* CsRbLi2Br4 (Imm2): PET-OMAD-S (machine-learned potential) volume 31.8 Å³/atom
* W2MoPt (R-3m): MACE-MPA-0 (machine-learned potential) volume 16.0 Å³/atom
* Y3In3Si (Imm2): GGA-PBEsol volume 24.9 Å³/atom
* In3As2Sb (P-3m1): MS-B86bl volume 24.8 Å³/atom
* Ti2VAu (P4_2/mmc): GGA-PBEsol volume 15.2 Å³/atom
* PtNO2F6 (Cmmm), +1.6% uniaxial strain along [010]: rev-vdW-DF2 volume 13.0 Å³/atom
* Pb3HgSnS5 (R3m): r²SCAN volume 25.0 Å³/atom
* zinc diphosphide (R3m), +1% biaxial strain in the (11-20) plane: LDA volume 15.2 Å³/atom [experimental value: unstrained ZnP2 (P41212): volume = 19.99 Å³/atom (diffraction)]
* InGa2TeSe2 (P3m1), +1% biaxial strain in the (0001) plane: r2SCAN+D3(BJ) volume 28.4 Å³/atom
* SnHf2S5Te (P3m1): rev-vdW-DF2 volume 23.1 Å³/atom
* W3MoS8 (Imm2), at 2 GPa: LDA volume 16.4 Å³/atom
* Zn2MnWO6 (P2_1/c): PET-OMat-S (machine-learned potential) volume 11.3 Å³/atom